With RPA, on RPBE's structures, we obtain for the (001) surface of YIr2Si2 (space group I4/mmm) (sites: 2) a CO adsorption energy E_ads calculated within the random-phase approximation (RPA) of -1.12 eV.

Calculations on K2Cu2Ni3AlO12 (space group C2/m) with r²SCAN yield a heat of formation of -1.30 eV/atom.

With r2SCAN+rVV10, we obtain for MgZnS2 (space group I-42d) a net spin moment of 0.00 μ_B/atom.

Calculations on CuNa4KP2 (space group R-3m, rhombohedral) with r²SCAN yield an atomic volume of 23.1 Å³ per atom.

Calculations on ordered Cs0.5K0.5Si (space group I41/acd, tetragonal) with r²SCAN yield a net spin moment of 0.00 μ_B/atom.

Calculations on In4CsAs3Se2 (space group P-4m2, tetragonal) with DD-r2SCANH with spin-orbit coupling yield a DD-r²SCANH direct–fundamental gap difference Eg,dir − Eg of 0.00 eV.

Calculations on beta-Li3N with r²SCAN yield a modulus of rigidity of 50 GPa and an E of 122 GPa.

Calculations on Er2OsPt (space group Fm-3m) with r²SCAN yield a bulk modulus B of 142 GPa.

Calculations on Ta3CsSe6 (space group P-62m, hexagonal) with r²SCAN yield a crystal density of 6.50 g/cm3, a decomposition energy (negative if stable) of -27 meV per atom, a cohesion energy of 5.08 eV/atom and a density of states at the Fermi energy of 0.51 per eV per atom.

Calculations on SnAs2O6 (space group P-31m) with HSE06 with spin-orbit coupling where it matters, at 300 K yield an electron density-of-states effective mass (HSE06) of 0.34 m0.

Calculations on GeWO5 (space group P2/c, monoclinic) with r2SCAN+U+rVV10 yield a calculated band gap Eg of 3.30 eV.

Calculations on Ni7CuSi4 (space group Pm) (slab: large) with r²SCAN (remark: −0.39 eV and −0.69 eV on other faces) yield a meta-GGA (r2SCAN) adsorption energy for *H of -0.63 eV.

With r²SCAN, we obtain for AlY3 (space group Cmcm, orthorhombic) a crystal density of 4.18 g/cm3, a decomposition energy (negative if stable) of 67 meV per atom, a cohesion energy of 4.17 eV/atom and a density of states at the Fermi energy of 0.73 per eV per atom.

Calculations on Sn2Cd2SbAs3(111) (space group C2, monoclinic) with r2SCAN+rVV10 yield a surface formation energy of 0.61 J/m2.

With r²SCAN, we obtain for Ti2PbO6(10-1) (space group C2/m, monoclinic) a surface formation energy of 0.84 J/m2.

With HSE06, we obtain for Bi2Sb2SiO8 (space group Pcca, orthorhombic) a calculated band gap Eg of 2.91 eV.

Calculations on SnGaCo (space group R-3m, rhombohedral) with r²SCAN yield a bulk modulus B of 117 GPa.

Calculations on Al4MgAs4Te (space group Pca21, orthorhombic) (pH: 7) with a Pourbaix diagram (r2SCAN+rVV10, with tabulated energies of ions and oxides) yield an aqueous decomposition free energy ΔG_pbx at 1.23 V and pH 7 of 5.77 eV/atom, a fraction of atoms, not counting oxygen and hydrogen, that pass into solution or the gas phase at pH 7 and a potential of 1.23 V of 10 % and a Pilling–Bedworth ratio for the O-containing solids formed at pH 7 and 1.23 V of 2.3.

With r²SCAN, we obtain for WO3 (space group P6cc, hexagonal) a bulk modulus B of 133 GPa. When WO3 (P21/c) is measured, the bulk modulus is 27 GPa.

Calculations on Hf2CN4 (space group P-3m1, trigonal) with the study of doping limits (r2SCAN, against HSE06's band edges) yield a p-type pinning level E_pin − E_VBM of 0.70 eV.

With r2SCAN+rVV10, we obtain for Ag (space group Cmmm, orthorhombic) an average surface energy of the equilibrium crystal shape of 1.06 J/m2, an area fraction of the dominant facet family in the Wulff shape of 30 %, an equilibrium crystal shape (ECS) flatness of 1.02, an elongation of the Wulff polyhedron of 1.16, a sphericity of the Wulff shape of 0.94 and a formation energy at a particle size of 5 nm of 0.244 eV/atom. In experiments on Ag (Fm-3m), the mean surface energy is 1.14 J/m² (crystal-vapor).

With r²SCAN, we obtain for TcLiO4 (space group F-43m, cubic) a heat of formation of -1.76 eV/atom.

With r²SCAN, we obtain for TiO2 (space group Pbcn, orthorhombic) an electron effective mass in the lightest direction of 1.62 m0, an electron effective mass in the heaviest direction of 1.95 m0, an energy of the next band above the CBM at the same k-point, relative to the CBM of 0.03 eV, a smallest splitting between the lowest and next conduction bands near the conduction band minimum of 0.00 eV, a splitting between the spin-up and spin-down conduction band minima of 0.00 eV and a hole effective mass in the lightest direction of 2.74 m0. In experiments on TiO2 (anatase, I41/amd), the electron mass is 1 m_e (approximate) and the hole mass is 0.8 m_e.

With r²SCAN, we obtain for CsBa3Ni8Ge2As6 (space group P4/mmm) an atomic volume of 20.9 Å³ per atom.

With r²SCAN, we obtain for Pt2NiMo3 (space group Pmmn, orthorhombic) a calculated band gap Eg of 0.00 eV.

With r²SCAN, we obtain for Na2Sr4O10 (space group C2/m, monoclinic) a heat of formation of -1.86 eV/atom.

With r²SCAN, we obtain for Ti4InN5 (space group P-31m, trigonal) a net spin moment of 0.00 μ_B/atom.

Calculations on ZnSCl2 (space group R3, rhombohedral) with r²SCAN yield a net spin moment of 0.00 μ_B/atom.

Calculations on Sc2LuSbO7 (space group Cmcm, orthorhombic) with r²SCAN yield a bulk modulus B of 189 GPa.

With HSE06, we obtain for Al5GaO9 (space group C2/m, monoclinic) a calculated direct band gap of 6.16 eV.

With r²SCAN, we obtain for rock-salt ThC (space group Fm-3m) a crystal density of 10.51 g/cm3, a cohesion energy of 7.19 eV/atom and a density of states at the Fermi energy of 0.395 per eV per atom. Experimentally, it has a density of 10.62 g/cm³ (B1) and a cohesive energy of 1435 kJ/mol (heats of formation).

Calculations on the (10-11) surface of Ga2SnGeTe2 (space group R3m) with r2SCAN+rVV10 yield a surface formation energy of 0.61 J/m2.